ordered VSe0.5Te0.5 (C2/m, no. 12) by DFT (PBEsol) -> density ρ 7.099 g cm⁻³, mean nearest-neighbour (NN) spacing 2.530 Å, b-axis length 3.772 Å, c 6.451 Å, angle between the a and c axes of the conventional cell 118.5 degrees, average nearest-neighbor distance at the 6-coordinate Te site 2.767 Å
ZnSiSb2 (I-42d) by DFT (PBE) -> density ρ 4.928 g cm⁻³, mean nearest-neighbour (NN) spacing 2.633 Å, cell length a 6.132 Å, c 12.08 Å, average nearest-neighbor distance at the 4-coordinate Si site 2.624 Å
Cu3 F3 N1 (Pm-3m, no. 221) by DFT (PBEsol) -> density ρ 6.072 g cm⁻³, mean nearest-neighbour (NN) spacing 2.076 Å, cell length a 4.151 Å, average nearest-neighbor distance at the 6-coordinate Cu site 2.076 Å
Al1 Ga2 In1 Se6 (R3, no. 146) by DFT (PBE) -> density ρ 5.433 g cm⁻³, mean nearest-neighbour (NN) spacing 2.577 Å, cell length a 6.669 Å, c 17.97 Å, average nearest-neighbor distance at the 4-coordinate Se site 2.671 Å
I2 Mo1 P2 V1 (P-6m2, no. 187) by r2SCAN+rVV10 -> density ρ 5.205 g cm⁻³, mean nearest-neighbour (NN) spacing 2.541 Å, cell length a 3.699 Å, c 12.45 Å, average nearest-neighbor distance at the 3-coordinate I site 2.811 Å
BaCaZr2O6 (Amm2) by DFT (PBEsol) -> density ρ 5.343 g cm⁻³, mean nearest-neighbour (NN) spacing 2.146 Å, cell length a 4.123 Å, b-axis length 8.161 Å, c 8.419 Å, average nearest-neighbor distance at the 5-coordinate Zr site 2.067 Å
Ge3Se2O4 (C2) by DFT (PBE) -> density ρ 3.966 g cm⁻³, mean nearest-neighbour (NN) spacing 1.905 Å, cell length a 5.595 Å, b-axis length 10.95 Å, c 6.014 Å, angle between the a and c axes of the conventional cell 91.30 degrees
B1 yttrium(III) nitride by DFT (PBEsol) -> density ρ 5.998 g cm⁻³, mean nearest-neighbour (NN) spacing 2.424 Å, cell length a 4.848 Å, average nearest-neighbor distance at the 6-coordinate Y site 2.424 Å [expt.: density 5.9 g/cm³, a = 4.894 Å (powder)]
O2 Pb1 Sn1 (R3m, no. 160) by DFT (PBE) -> density ρ 7.818 g cm⁻³, mean nearest-neighbour (NN) spacing 2.227 Å, cell length a 3.798 Å, c 18.26 Å, average nearest-neighbor distance at the 4-coordinate Pb site 2.623 Å
CsCl-type MnHg (Pm-3m, no. 221) by DFT (PBE) (remark: not the ground state) -> density ρ 11.50 g cm⁻³, mean nearest-neighbour (NN) spacing 2.883 Å, cell length a 3.329 Å, average nearest-neighbor distance at the 12-coordinate Mn site 3.032 Å [expt.: a = 3.318 Å (B2, powder, 297 K, 52.4 at.% Mn by analysis, X-ray diffraction)]
TiGeO4 (Cmmm) by DFT-LDA -> density ρ 5.269 g cm⁻³, mean nearest-neighbour (NN) spacing 1.897 Å, cell length a 6.347 Å, b-axis length 6.371 Å, c 2.876 Å, average nearest-neighbor distance at the 6-coordinate Ti site 1.934 Å
In2 N4 Sc1 Y1 (C2/m, no. 12) by r2SCAN meta-GGA -> density ρ 6.770 g cm⁻³, mean nearest-neighbour (NN) spacing 2.306 Å, cell length a 10.78 Å, b-axis length 3.341 Å, c 5.805 Å, angle between the a and c axes of the conventional cell 100.2 degrees
TiW3 (R-3m) by DFT (PBEsol) -> density ρ 15.97 g cm⁻³, mean nearest-neighbour (NN) spacing 2.718 Å, cell length a 8.863 Å, c 2.747 Å, average nearest-neighbor distance at the 8-coordinate W site 2.725 Å
caesium silver indium chloride double perovskite, under biaxial strain of +1.5% in the (001) plane by DFT (PBEsol) -> density ρ 4.093 g cm⁻³, mean nearest-neighbour (NN) spacing 2.770 Å, smallest first-neighbour distance of cesium 3.676 Å, longest Cs bond length in the first coordination shell 3.726 Å, out-of-plane strain ε⊥ for the (001) orientation -1.334 %
LiPSe2 (Cm) by DFT (PBE) -> density ρ 3.896 g cm⁻³, mean nearest-neighbour (NN) spacing 2.373 Å, cell length a 5.438 Å, b-axis length 5.333 Å, c 5.776 Å, angle between the a and c axes of the conventional cell 94.66 degrees
delta-Ni2Al3 (P-3m1, no. 164) by DFT (PBE) -> density ρ 4.744 g cm⁻³, mean nearest-neighbour (NN) spacing 2.444 Å, cell length a 4.042 Å, c 4.906 Å, Al-site bond distance averaged over the first neighbor shell 2.630 Å [expt.: density 4.9 g/cm³, a = 4.03, c = 4.89 Å (D5_13)]
Al2 Cu1 Ir1 Ni2 (P-4m2, no. 115) by DFT (PBEsol) -> density ρ 7.938 g cm⁻³, mean nearest-neighbour (NN) spacing 2.431 Å, cell length a 4.148 Å, c 5.192 Å, average nearest-neighbor distance at the 10-coordinate Ni site 2.671 Å
CSi3 (P-3m1) by DFT (PBEsol) -> density ρ 2.748 g cm⁻³, mean nearest-neighbour (NN) spacing 2.020 Å, cell length a 3.374 Å, c 11.80 Å, average nearest-neighbor distance at the 4-coordinate C site 1.992 Å
Co6 Ge5 Si1 Zr1 (P6mm, no. 183) by DFT (PBEsol) -> density ρ 8.478 g cm⁻³, mean nearest-neighbour (NN) spacing 2.414 Å, cell length a 4.964 Å, c 7.674 Å, average nearest-neighbor distance at the 20-coordinate Zr site 3.005 Å
CaC2-type barium dioxide by r2SCAN meta-GGA -> density ρ 5.648 g cm⁻³, cell length a 3.810 Å [expt.: density 5.43 g/cm³ (tetragonal), a = 5.351 Å (tetragonal)]
HfMo5N6 (P-6m2) by DFT (PBEsol) -> density ρ 10.18 g cm⁻³, mean nearest-neighbour (NN) spacing 2.144 Å, cell length a 2.921 Å, c 16.39 Å, average nearest-neighbor distance at the 6-coordinate Mo site 2.150 Å
zinc(II) sulfide (P3m1, no. 156) by PBE+D3(BJ) -> density ρ 3.119 g cm⁻³, mean nearest-neighbour (NN) spacing 2.229 Å, cell length a 3.857 Å, c 4.026 Å, minimum Zn–neighbor distance d_min 2.229 Å [expt.: ZnS (phase not stated): density 3980 kg/m³ (298 K)]
ordered W0.5Mo0.5Se2 (P-3m1, no. 164) by rev-vdW-DF2 -> density ρ 8.021 g cm⁻³, mean nearest-neighbour (NN) spacing 2.543 Å, cell length a 3.302 Å, c 26.11 Å, average nearest-neighbor distance at the 3-coordinate Se site 2.543 Å
Rb2BrI (P4/mmm) by DFT (PBE) -> density ρ 3.816 g cm⁻³, mean nearest-neighbour (NN) spacing 3.736 Å, cell length a 4.347 Å, c 8.700 Å, average nearest-neighbor distance at the 14-coordinate Rb site 4.016 Å
N8 Si3 Ti3 (P-6, no. 174) by DFT (PBE) -> density ρ 3.271 g cm⁻³, mean nearest-neighbour (NN) spacing 1.799 Å, cell length a 8.080 Å, c 3.052 Å, average nearest-neighbor distance at the 4-coordinate Ti site 1.908 Å
Pb3C2Ge (P3m1) by DFT (PBEsol) -> density ρ 8.874 g cm⁻³, mean nearest-neighbour (NN) spacing 2.363 Å, cell length a 3.909 Å, c 10.16 Å, Pb-site bond distance averaged over the first neighbor shell 2.343 Å
TiNiGe (P4/nmm) by DFT (PBE) -> density ρ 6.959 g cm⁻³, mean nearest-neighbour (NN) spacing 2.507 Å, cell length a 3.692 Å, c 6.275 Å, average nearest-neighbor distance at the 13-coordinate Ti site 2.912 Å [expt.: TiNiGe (NiTiSi type, Pnma): density 7.11 g/cm³ (293 K, X-ray density, X-ray diffraction)]
MgMnTe2 (R3m) by DFT (PBE) (remark: not the ground state) -> density ρ 4.177 g cm⁻³, mean nearest-neighbour (NN) spacing 2.761 Å, cell length a 4.560 Å, c 22.15 Å, average nearest-neighbor distance at the 4-coordinate Mg site 2.810 Å
InTaC2 (P63mc) by DFT (PBEsol) -> density ρ 8.810 g cm⁻³, mean nearest-neighbour (NN) spacing 2.053 Å, cell length a 3.561 Å, c 10.98 Å, average nearest-neighbor distance at the 4-coordinate Ta site 2.075 Å
Ta1 W3 (Pm-3n, no. 223) by DFT (PBEsol) -> density ρ 18.47 g cm⁻³, mean nearest-neighbour (NN) spacing 2.619 Å, cell length a 5.088 Å, average nearest-neighbor distance at the 14-coordinate W site 2.956 Å
ordered Si0.0625Ge0.9375 (P3m1, no. 156) by DFT (PBEsol) -> density ρ 5.100 g cm⁻³, mean nearest-neighbour (NN) spacing 2.449 Å, cell length a 4.000 Å, c 26.25 Å, average nearest-neighbor distance at the 4-coordinate Si site 2.433 Å
CaTeO4 (P6222) by DFT (PBEsol) -> density ρ 3.505 g cm⁻³, mean nearest-neighbour (NN) spacing 1.921 Å, cell length a 7.312 Å, c 7.113 Å, average nearest-neighbor distance at the 4-coordinate Te site 1.836 Å